First-principles data

Measurements on SnO (P4/nmm) find a = 3.802, c = 4.836 Å (tetragonal) and a density of 6.45 g/cm³ (tP4). Calculations on α-SnO with rVV10 yield a length of lattice vector a of 3.890 Å, a lattice constant c of 4.950 Å, a density of 5.972 g/cc, an average nearest-neighbour interatomic distance of 2.267 Å and a mean interatomic distance between tin and its 4 nearest neighbouring atoms of 2.267 Å.

Calculations on Ru2RhNiAl4 (space group Cmmm, #65) with PBEsol yield a length of lattice vector a of 5.934 Å, a unit-cell parameter b of 11.66 Å, a lattice constant c of 2.976 Å, a density of 7.607 g/cc, an average nearest-neighbour interatomic distance of 2.531 Å and a mean interatomic distance between nickel and its 14 nearest neighbouring atoms of 2.728 Å.

In experiments on ZnS (R3m), a = 3.82, c = 28.08 Å (9R, hexagonal axes) and the density is 4.13 g/cm³ (matraite (3R), calculated from cell for pure ZnS, X-ray). Calculations on 9R-ZnS with LDA yield a length of lattice vector a of 3.746 Å, a lattice constant c of 27.64 Å, a density of 4.334 g/cc, an average nearest-neighbour interatomic distance of 2.296 Å and a minimum interatomic distance of 2.295 Å.

Calculations on Cr at the Mo position (CrMo) in MoNbSe4 (space group P-6m2, #187) (substitution level 1/4) with rev-vdW-DF2 (remark: doubtful) yield a length of lattice vector a of 3.366 Å, a lattice constant c of 12.85 Å, an average distance from the dopant site to its 6 nearest neighbors of 2.478 Å and an atomic volume change ΔΩ/Ω0 of -0.961 %.

With r2SCAN+rVV10, we obtain for As at the Te position (AsTe) (site 1 of 4) in ordered W0.75Mo0.25Te2 (space group P-6m2, #187) (doped with 4.17% arsenic) a length of lattice vector a of 3.537 Å, a lattice constant c of 28.06 Å, an average distance from the dopant site to its 3 nearest neighbors of 2.521 Å and an atomic volume change ΔΩ/Ω0 of -1.374 %.

In the lab, CdBiO2Cl (P21/m) shows a = 7.588, b = 4.14, c = 6.059 Å (293 K, powder X-ray diffraction, on the paper's own axes). Calculations on CdBiO2Cl (space group P21/m, #11) with PBE+D3(BJ) yield a length of lattice vector a of 6.091 Å, a unit-cell parameter b of 4.195 Å, a lattice constant c of 7.597 Å, a density of 6.774 g/cc, an average nearest-neighbour interatomic distance of 2.259 Å and a β angle of the conventional unit cell of 100.8 °.

With PBEsol, we obtain for Pd at the Cu position (PdCu) in cuprite (Cu2O) (substitution level 1/16) a length of lattice vector a of 4.241 Å, an average distance from the dopant site to its 2 nearest neighbors of 2.020 Å and an atomic volume change ΔΩ/Ω0 of 1.036 %.

Calculations on W2SSe2Te (space group Cm, #8) with r2SCAN+D3(BJ) yield a length of lattice vector a of 13.50 Å, a unit-cell parameter b of 3.325 Å, a lattice constant c of 5.753 Å, a density of 8.932 g/cc, an average nearest-neighbour interatomic distance of 2.501 Å and a β angle of the conventional unit cell of 99.27 °.

With PBE, we obtain for Ba3Sr3GaBiO2 (space group P-4m2, #115) a length of lattice vector a of 5.324 Å and a lattice constant c of 10.64 Å.

Calculations on CoNi4 (space group C2/m, #12) with PBEsol yield a length of lattice vector a of 8.121 Å, a unit-cell parameter b of 2.442 Å, a lattice constant c of 5.997 Å, a density of 9.410 g/cc, an average nearest-neighbour interatomic distance of 2.439 Å and a β angle of the conventional unit cell of 119.3 °.

Calculations on ordered Mg0.2Cd0.8Se (space group R3m, #160) with PBE yield a length of lattice vector a of 4.359 Å, a lattice constant c of 53.29 Å, a density of 4.937 g/cc, an average nearest-neighbour interatomic distance of 2.657 Å and a minimum interatomic distance of 2.594 Å.

Calculations on ordered Hf0.8Ti0.2C (space group C2/m, #12) with r2SCAN yield a length of lattice vector a of 5.620 Å, a unit-cell parameter b of 3.245 Å and a lattice constant c of 13.33 Å.

Calculations on As at the Ge position (AsGe) (site 4 of 4) in SnGeSi (space group P3m1, #156) (doped with 25% arsenic) with PBEsol yield a length of lattice vector a of 4.204 Å, a lattice constant c of 20.12 Å, an average distance from the dopant site to its 4 nearest neighbors of 2.473 Å and an atomic volume change ΔΩ/Ω0 of 0.893 %.

As measured, VF3 (R-3c) has a = 5.17, c = 13.4 Å (VF3 type) and a density of 3.363 g/cm³ (292 K). With r2SCAN, we obtain for VF3 (space group R-3c, #167) a length of lattice vector a of 5.011 Å, a lattice constant c of 13.53 Å, a density of 3.656 g/cc, an average nearest-neighbour interatomic distance of 1.941 Å and a mean interatomic distance between vanadium and its 6 nearest neighbouring atoms of 1.941 Å.

Calculations on Zn substituting for Li in Na2LiSbO4 (space group P-6m2) (under -1% of biaxial strain in the (0001) plane (on the ordered crystal's own axes), 1 in 4) with PBEsol yield a length of lattice vector a of 3.566 Å, a lattice constant c of 9.515 Å, an average distance from the dopant site to its 3 nearest neighbors of 1.970 Å and an atomic volume change ΔΩ/Ω0 of 2.148 %.

With PBEsol, we obtain for Ba3LaAs2 (space group Immm, #71) a length of lattice vector a of 4.653 Å, a unit-cell parameter b of 4.950 Å, a lattice constant c of 17.43 Å, a density of 5.795 g/cc, an average nearest-neighbour interatomic distance of 3.257 Å and a minimum interatomic distance of 3.203 Å.

Calculations on NbNiSi (space group F-43m, #216) with LDA yield a length of lattice vector a of 5.578 Å.

Calculations on HfTi2VO8 (space group P2/m, #10) with PBEsol yield a length of lattice vector a of 4.617 Å, a unit-cell parameter b of 3.003 Å and a lattice constant c of 9.251 Å.

Calculations on Sb at the Nb position (SbNb) in TaNbS2Se2 (space group P-6m2, #187) (substitution level 1/4) with PBE+D3(BJ) yield a length of lattice vector a of 3.416 Å, a lattice constant c of 12.27 Å, an average distance from the dopant site to its 6 nearest neighbors of 2.642 Å and an atomic volume change ΔΩ/Ω0 of 3.268 %.

With PBE, we obtain for Fe substituting for Co in PtCoO2 (space group R-3m) (under -2.25% of biaxial strain in the (0001) plane (on the ordered crystal's own axes), 14.3% Fe) a length of lattice vector a of 2.788 Å, a lattice constant c of 18.15 Å, an average distance from the dopant site to its 6 nearest neighbors of 1.900 Å and an atomic volume change ΔΩ/Ω0 of 0.235 %.

With r2SCAN, we obtain for GaAl4Sb5 (space group Imm2) a length of lattice vector a of 4.370 Å, a unit-cell parameter b of 21.83 Å, a lattice constant c of 6.169 Å, a density of 4.438 g/cc, an average nearest-neighbour interatomic distance of 2.670 Å and a minimum interatomic distance of 2.661 Å.

As measured, FeI2 (P-3m1) has a = 4.04, c = 6.74 Å (CdI2 type). Calculations on CdI2-type FeI2 with rev-vdW-DF2 yield a length of lattice vector a of 3.959 Å and a lattice constant c of 6.625 Å.

With PBEsol, we obtain for Pt2SSe3 (space group Cm) a length of lattice vector a of 11.59 Å, a unit-cell parameter b of 3.713 Å, a lattice constant c of 6.431 Å, a density of 9.497 g/cc, an average nearest-neighbour interatomic distance of 2.458 Å and a β angle of the conventional unit cell of 123.6 °.

With PBE+D3(BJ), we obtain for PdNb2O3S3 (space group Cm) a length of lattice vector a of 11.18 Å, a unit-cell parameter b of 3.052 Å, a lattice constant c of 9.234 Å, a density of 5.125 g/cc, an average nearest-neighbour interatomic distance of 2.163 Å and a β angle of the conventional unit cell of 116.1 °.

With PBEsol, we obtain for Zr2Ta5C7 (space group P-1, #2) a length of lattice vector a of 3.177 Å, a unit-cell parameter b of 5.510 Å and a lattice constant c of 9.546 Å.

Calculations on PtPdCo2Si4 (space group Pm) with PBE yield a length of lattice vector a of 5.303 Å, a unit-cell parameter b of 3.417 Å, a lattice constant c of 5.939 Å, a density of 8.206 g/cc, an average nearest-neighbour interatomic distance of 2.326 Å and a β angle of the conventional unit cell of 90.78 °.

With PBEsol, we obtain for Al at the Si position (AlSi) (site 3 of 4) in TiPdNi2Si4 (space group Pm, #6) (doped with 6.25% aluminum) a length of lattice vector a of 5.666 Å, a unit-cell parameter b of 2.967 Å, a lattice constant c of 6.406 Å, an average distance from the dopant site to its 10 nearest neighbors of 2.716 Å and an atomic volume change ΔΩ/Ω0 of 0.653 %.

With PBE+D3(BJ), we obtain for BiSbSeTe2 (space group R3m, #160) a length of lattice vector a of 4.244 Å, a lattice constant c of 29.51 Å, a density of 7.197 g/cc, an average nearest-neighbour interatomic distance of 3.018 Å and an average spacing between adjacent layers of 9.836 Å.

Calculations on Fe at the W position (FeW) in WMoSe3Te (space group P3m1, #156) (substitution level 1/4) with rev-vdW-DF2 yield a length of lattice vector a of 3.364 Å, a lattice constant c of 13.22 Å, an average distance from the dopant site to its 6 nearest neighbors of 2.556 Å and an atomic volume change ΔΩ/Ω0 of -0.317 %.

With PBEsol, we obtain for Al at the Si position (AlSi) (site 1 of 3) in ordered Ge0.125Si0.875 (space group R3, #146) (-1.5% biaxial strain in the (0001) plane (cubic {111}), 1 in 28 substituted) a length of lattice vector a of 9.270 Å, a lattice constant c of 5.794 Å, an average distance from the dopant site to its 4 nearest neighbors of 2.469 Å and an atomic volume change ΔΩ/Ω0 of -0.126 %.

Calculations on CaS (space group I4/mmm, #139) (-1.5% biaxial strain in the (001) plane) with PBE yield a length of lattice vector a of 3.975 Å and a lattice constant c of 5.754 Å.

Calculations on Pt substituting for Ni in NiSc (space group P4/mmm) (under +3% of biaxial strain in the (001) plane, 25% Pt) with PBEsol yield a length of lattice vector a of 3.218 Å.